PBE predicts that rock-salt MgSe (space group Fm-3m) has a theoretical smallest direct gap of 2.612 eV. Experimentally, MgSe (zinc blende, F-43m) has a band gap of 4.05 eV (300 K).

GW (G0W0@PBE) gives CaMg2N2 (space group P-3m1) (-2.4% biaxial strain in the (0001) plane) a theoretical smallest direct gap of 3.289 eV. As measured, unstrained CaMg2N2 (P-3m1) has a band gap of 3.25 eV (powder, optical reflectance).

GW (G0W0@PBEsol) gives tetragonal InBN2 (space group P-4m2) a theoretical smallest direct gap of 1.675 eV.

PBEsol gives CuAu-ordered AlGaAs2 a theoretical smallest direct gap of 0.998 eV.

PBE0@PBE predicts that CdCN2 (space group R-3m) has a theoretical smallest direct gap of 4.375 eV.

HSE06 gives tetragonal ZnBeS2 (space group P-4m2) a theoretical smallest direct gap of 4.173 eV.

GW (G0W0@PBE) gives cubic BAs (space group F-43m) (+1.2% biaxial strain in the (001) plane) a theoretical smallest direct gap of 3.886 eV. In the lab, unstrained BAs (zinc blende, F-43m) shows a smallest direct gap of 4.12 eV (300 K, spectroscopic ellipsometry).

PBEsol gives rutile SnO2 (space group P42/mnm) (started as rutile) a theoretical smallest direct gap of 0.876 eV. As measured, SnO2 (P42/mnm) has a band gap of 3.5 eV (n-type electrode).

HSE06@PBE gives tetragonal MgNaAs (space group P4/nmm) ((001) biaxial strain, ε = +2%) a theoretical smallest direct gap of 1.671 eV.

GW (G0W0@PBE) predicts that zinc-blende AlAs (space group F-43m) has a theoretical smallest direct gap of 2.988 eV. As measured, it has a smallest direct gap of 3.0 eV (approximate).

GW (G0W0@PBE) gives KTaO3 (space group Pm-3m) (at 4 GPa) a theoretical smallest direct gap of 4.020 eV. Measurements on KTaO3 (Pm-3m) at ambient pressure find a smallest direct gap of 4.35 eV (single crystal, spectroscopic ellipsometry).

HSE06@PBE predicts that rock-salt strontium sulphide (+2.4% [111] uniaxial strain) has a theoretical smallest direct gap of 3.959 eV. Measurements on unstrained SrS (NaCl structure, Fm-3m) find a smallest direct gap of 4.83 eV (2 K, at X).